Simulation summary

At the HSEsol level, ordered Hf₀.₂₅Zr₀.₂₅Ti₀.₅O₂ (Pmmm) (-2% equibiaxial strain in (001)) shows a computed smallest direct gap of 3.411 eV. According to GGA-PBEsol, PdCd₃ (Pm-3m) has a density of states within about 0.2 eV of the Fermi level of 0.304 states/eV per atom and a mean Fermi velocity of 11.99 10⁵ m/s. According to GGA-PBEsol, ZnTe (Cmcm) has a volume of 23 Å³ per atom. When ZnTe (F-43m) is measured, the volume is 28.22 Å³/atom (diffraction). According to DFT-LDA, B11 ZrAg (P4/nmm) has a volume of 19 Å³ per atom. As measured, it has a volume of 19.85 Å³/atom (diffraction). At the PBE+U level, NaPtVF₆ (P4₂nm) shows a formation energy of -2.4 eV per atom. According to MACE-MPA-0 (machine-learned potential), Pb₂SiSe₄ (P2₁/c) (uniaxially strained by +3% along [001]) has a volume of 31 Å³ per atom. When unstrained Pb2SiSe4 (P21/c) is measured, the volume is 27.97 Å³/atom (diffraction). At the GGA-PBEsol level, ScTaPb₂Ge₂ (C2) shows a density of states within about 0.2 eV of the Fermi level of 0.460 states/eV per atom. At the GGA-PBEsol level, Sc3InN4 (R-3m) (remark: without LO-TO splitting) shows a highest zone-center phonon of 634 cm⁻¹. According to SevenNet-l3i5 (machine-learned potential), Cu₂CdSnO₄ (P-3m1) (uniaxially strained by -3% along [1-100]) has a volume of 15 Å³ per atom. At the PBE+D3 level, Li₃Bi (trilithium bismuthide) (P6₃/mmc) (uniaxially strained by -1.6% along [0001]) shows a hole mass (harmonic mean over directions) of 0.253 m_e. According to rev-vdW-DF2, ZrMoS4 (P2/m) has a density of states within about 0.2 eV of the Fermi level of 0.618 states/eV per atom. According to GGA-PBEsol, CaTi₂GeO₆ (Fm-3m) (at the lattice parameters of CaTi₂SnO₆) has an electron effective mass of 0.58 electron masses. At the RPBE level, LaNi₂B₂C (lanthanum nickel borocarbide) (I4/mmm) shows a computed band gap of 0.0 eV. At the GGA-PBE level, fcc zirconium shows a density of states within about 0.2 eV of the Fermi level of 1.521 states/eV per atom and a mean Fermi velocity of 4.771 10⁵ m/s. According to PET-MAD-S 1.6 (machine-learned potential), 8H-carborundum (P63mc starting geometry) has an elastic constant C44 of 149.2 GPa, a Poisson's ratio (Hill average) of 0.172, a Vickers hardness (empirical estimate) of 25.97 GPa, a longitudinal speed of sound in a polycrystal of 11.62 km/s, a transverse speed of sound in a polycrystal of 7.312 km/s and an elastic Debye temperature of 1100 K. In the lab, SiC (phase not stated) shows a Knoop hardness of 2500 kgf/mm² (100 g load, average), a longitudinal speed of sound of 12099 m/s (ceramic), a transverse speed of sound of 7640 m/s (ceramic, density 3.1 g/cm3, acoustic microscopy pulse echo) and a Debye temperature of 1200 K (298 K). In the lab, SiC (α, P63mc) shows a Poisson's ratio of 0.16 (ceramic, 1% voids, 3.177 g/cm3). At the r²SCAN level, a nanosheet of Hg₂WO₄ (mercury(I) tungstate) shows a computed smallest direct gap of 3.040 eV. At the AM05 level, Mn₅Ga₃ (P6₃/mcm) shows a density of states within about 0.4 eV of the Fermi level of 0.854 states/eV per atom, a spin polarisation near the Fermi level of -8.80 % and a largest spin moment on one atom of 3.120 μB. At the r²SCAN level, ThPt₂Ge₂ (P4/nmm) shows a volume of 19 Å³ per atom. According to GGA-PBE, ordered ZnSe₀.₅Te₀.₅ (P-6m2) has a density of states within about 0.2 eV of the Fermi level of 0.230 states/eV per atom and a mean Fermi velocity of 5.043 10⁵ m/s. At the GGA-PBE level, HgBe3S3Se (P3m1) (remark: without LO-TO splitting) shows a highest zone-center phonon of 602 cm⁻¹. According to optB86b-vdW, ordered Ir₂Ge₀.₅Si₀.₅ (R-3m) has a computed band gap of 0.0 eV. At the PET-OMat-S (machine-learned potential) level, Ni2Mo (P63/mmc) (remark: without LO-TO splitting) shows a highest zone-center phonon of 417 cm⁻¹. According to GGA-PBEsol, TiSi (titanium monosilicide) (Cmmm) (uniaxially strained by -1% along [100]) has a volume of 14 Å³ per atom. According to MACE-MPA-0 (machine-learned potential), Si6CGe5 (P3m1) (at 6 GPa) has a volume of 19 Å³ per atom.